At the PBE+D3(BJ) level, an ultrathin sheet of CdI2-type HfSe2 (number of layers: 1) shows an electron affinity χ of 4.96 eV.

According to PBE+D3(BJ), an ultrathin sheet of monoclinic BiSbSeTe2 in P21/m, no. 11 (2-layer stack) has an electron affinity χ of 4.47 eV.

According to PBE0@PBE, an ultrathin sheet of α-GeSe (number of layers: 1) has an electron affinity χ of 2.86 eV. In experiments on GeSe (Pnma), the electron affinity is 4.27 eV (ionisation energy less the band gap).

According to DFT-LDA, the (010) orthorhombic AlAs3GaIn surface in Imm2, no. 44 (6.2 Å thick) has an electron affinity χ of 4.88 eV.

According to HSE06@PBE, a sheet of MoSeTe in R3m (2 layers) (remark: doubtful) has an electron affinity χ of 4.29 eV.

At the PW91 level, a sheet of HfSSe in P3m1 (1 layer) shows an electron affinity χ of 5.10 eV.

At the DFT-LDA level, an ultrathin sheet of monoclinic HfSe4Zr in C2/m, no. 12 (number of layers: 1) shows an electron affinity χ of 5.38 eV.

According to HSEsol, the (11-20) CuPt-type As2GaIn surface (6.3 Å thick) has an electron affinity χ of 4.45 eV.

According to GGA-PBEsol, the (010) orthorhombic O5Ta2 surface in Pmmn, no. 59 (19.7 Å thick) has an electron affinity χ of 4.67 eV. Measurements on O5Ta2 (phase not stated) find an electron affinity of 3.2 eV.

At the r2SCAN meta-GGA level, the (001) rock-salt PbSe surface (12.4 Å thick) shows an electron affinity χ of 3.27 eV. Experiment gives PbSe (Fm-3m) an electron affinity of 4.2 eV.

According to DFT-LDA, the (11-20) trigonal AlN3ScY surface in P3m1, no. 156 (7.9 Å thick) has an electron affinity χ of 2.80 eV.

According to DFT-LDA, the (100) tetragonal InN4ScY2 surface in I4/mmm, no. 139 (11.9 Å thick) has an electron affinity χ of 3.32 eV.

At the GGA-PBE level, the (010) surface of sinoite (N2OSi2) (5.5 Å thick) shows an electron affinity χ of 3.69 eV.

At the HSE06@PBE level, the (11-20) trigonal CdS2Zn surface in P3m1, no. 156 (3.9 Å thick) shows an electron affinity χ of 3.28 eV.

According to HSE06@PBE, a (001) film of HfO2 (about 8 Å thick, with W for the outermost Hf) has an electron affinity χ of 2.98 eV.

At the HSE03 level, a (11-20)-cut slab of As2LiSn2 (ca. 8 Å thick, outermost tin exchanged for zinc) (remark: doubtful: the step to a band edge, which was taken from another method's bands, may not hold here) shows an electron affinity χ of 4.33 eV.

At the r2SCAN meta-GGA level, the (100) orthorhombic MnO3Se surface in Pnma, no. 62 (6.0 Å thick) (remark: not the ground state) shows an electron affinity χ of 3.72 eV.

At the HSE06 hybrid DFT level, the (100) monoclinic N5Sc4Y surface in C2/m, no. 12 (14.1 Å thick) shows an electron affinity χ of 3.09 eV.

According to GGA-PBE, an ultrathin sheet of BrINi (remark: doubtful) has an electron affinity χ of 4.55 eV.

According to HSE06 hybrid DFT, the (10-10) wurtzite CdSe surface in P63mc, no. 186 (11.2 Å thick) has an electron affinity χ of 4.15 eV. Measurements on CdSe (hexagonal, P63mc) find an electron affinity of 4.95 eV.

At the HSE06@PBE level, an ultrathin sheet of orthorhombic O4PbSn3 in Amm2, no. 38 (number of layers: 1) (remark: doubtful) shows an electron affinity χ of 1.89 eV.

According to r2SCAN meta-GGA, an ultrathin sheet of GeSe6Sn2 has an electron affinity χ of 5.48 eV.

At the HSE06@PBE level, the (10-10) wurtzite SZn surface (13.1 Å thick) shows an electron affinity χ of 3.31 eV. When SZn (phase not stated) is measured, the electron affinity is 3.9 eV (300 K).

According to WC, the (100) tetragonal Bi5GaIn4 surface in I-4m2, no. 119 (7.2 Å thick) has an electron affinity χ of 4.02 eV.

At the GGA-PBEsol level, the (100) surface of ZrO2 in P42/nmc (7.2 Å film) (remark: doubtful: the cells may differ in a second way, such as a distortion that only some of them made, so their differences needn't come from the stated change) shows an electron affinity χ of 2.46 eV. When ZrO2 (phase not stated) is measured, the electron affinity is 2.4 eV.

At the GGA-PBE level, the (010) orthorhombic BiZn surface in Pbca, no. 61 (8.1 Å thick) shows an electron affinity χ of 4.05 eV.

According to DFT-LDA, an ultrathin sheet of Al4In2S2Se3Te (remark: doubtful) has an electron affinity χ of 4.17 eV.

At the GGA-PBEsol level, the (100) orthorhombic GaInP2 surface in Pmn21, no. 31 (4.0 Å thick) shows an electron affinity χ of 3.75 eV.

At the GGA-PBE level, the (100) orthorhombic GeSc2SeTe3 surface in Imm2, no. 44 (14.3 Å thick) shows an electron affinity χ of 4.25 eV.

At the r2SCAN meta-GGA level, the (11-20) rhombohedral HgMgSe2 surface in R3m, no. 160 (10.7 Å thick) shows an electron affinity χ of 4.45 eV.

At the HSE06@PBE level, the (010) surface of M'-YTaO4 in P2/c (16.3 Å film) shows an electron affinity χ of 2.80 eV.

At the WC level, the (100) tetragonal Cd2S2SeZn surface in I-4m2, no. 119 (8.1 Å thick) shows an electron affinity χ of 4.27 eV.